Computed values

## Al2AsN in P4/mmm, uniaxially strained by -4.5% along [100], zero transverse strain
r²SCAN results
lowest zone-centre optic mode frequency (negative when imaginary): -342.8 cm⁻¹

## wurtzite BP in P63mc
PBE results
m_e*: 0.35 m_e
experiment: BP (zincblende, F-43m): electron mass = 0.67 m_e (300 K)

## MnCo7 in P4/mmm
PBEsol results
volume: 10 Å³ per atom

## FePd in Pm-3m
PBE results
remark: not the ground state
maximum local spin moment: 3.093 μB
experiment: FePd (CuAu (L1_0) type, ordered, P4/mmm): ordered moment = 2.9 μB (for Fe, extrapolated to 0 K, neutron diffraction and magnetization)

## ZrSi2O6 in C222, at 6 GPa
PBEsol results
volume: 16 Å³ per atom

## TiSiO4 in Cmmm, -1.5% uniaxial strain along [100]
RPBE results
volume: 10 Å³ per atom

## BaPt5 in P6/mmm, (11-20)-plane biaxial strain: -0.5%
PBEsol results
calculated bandgap energy: 0.0 eV

## Bi2GaO6Sc in R-3, (0001)-plane biaxial strain: -3%
MACE-MPA-0 (machine-learned potential) results
energy relative to the unstrained structure: 21.93 meV/atom
mean in-plane normal stress in the tension-positive convention: -9.094 GPa

## As2GaIn3P2 in Cm, under uniaxial strain of -0.5% in the [010] direction
PBEsol results
energy relative to the unstrained structure: 0.185 meV/atom
axial stress under uniaxial loading (tensile positive): -0.441 GPa

## F6MgPb2 in I4/mmm
r2SCAN+rVV10 results
heat of formation: -3.0 eV/atom

## In4N7Y3 in C2/m
r²SCAN results
volume: 14 Å³ per atom

## Al3As2In3Sb4 in Cm, under uniaxial strain of +1.5% in the [001] direction
SevenNet-0 (machine-learned potential) results
energy relative to the unstrained structure: 0.948 meV/atom
axial stress under uniaxial loading (tensile positive): 0.652 GPa

## Co2PdPt in C2/m
PBEsol results
average distance from the Co site to its 12 nearest neighbors: 2.634 Å

## O5TiW in I4mm
PBE results
remark: doubtful
orientationally averaged effective hole mass (harmonic average): 1.417 m_e

## Ca4GaSb in R-3m
PBEsol results
volume: 33 Å³ per atom

## As in Cmce
r2SCAN+rVV10 results
remark: doubtful: it relaxed to a cell whose proportions differ from the given one's by over 8%; without LO-TO splitting
ω_max(Γ): 270 cm⁻¹
experiment: highest zone-centre phonon = 258 cm⁻¹ (orthorhombic, black phosphorus type, Raman spectroscopy)

## CrCuS2 in R-3m
PBE results
maximum local spin moment: 2.611 μB
experiment: CrCuS2 (R3m): ordered moment = 2.37 μB (for Cr, by neutron diffraction)

## IrLaSi3 in I4mm
LAK results
remark: doubtful: it includes the strain energy of another functional's geometry
heat of formation: -0.8 eV/atom

## Ta3WTiC5 in Imm2
WC results
remark: doubtful: it includes the strain energy of another functional's geometry
heat of formation: -0.6 eV/atom

## AlCu2GaO4 in P-3m1, +3.6% (10-10) biaxial strain, out-of-plane dimension fixed
PBEsol results
energy relative to the unstrained structure: 38.16 meV/atom
mean in-plane normal stress in the tension-positive convention: 14.88 GPa

## GaSe4Ta in P2/m, under uniaxial strain of +3% in the [001] direction
PBE+D3(BJ) results
volume: 23 Å³ per atom

## PdSnSb2 in R3m
PBEsol results
lowest zone-centre optic mode frequency (negative when imaginary): 28.27 cm⁻¹

## ZrCo6Ge3Si3 in P-6m2, +2% biaxial strain in the (0001) plane, other dimensions held
PBEsol results
average nearest-neighbor distance ⟨d_NN⟩: 2.391 Å
minimum first-shell coordination distance d_min of Co: 2.354 Å
longest center-to-vertex distance in the Co coordination polyhedron: 2.596 Å

## AlCo2Ga in P4/mmm, uniaxially strained by +3% along [110], zero transverse strain
WC results
near-Fermi-level density of states (DOS, window half-width ≈ 0.2 eV): 0.542 states/eV per atom
mean magnitude of the group velocity on the Fermi surface: 2.488 10⁵ m/s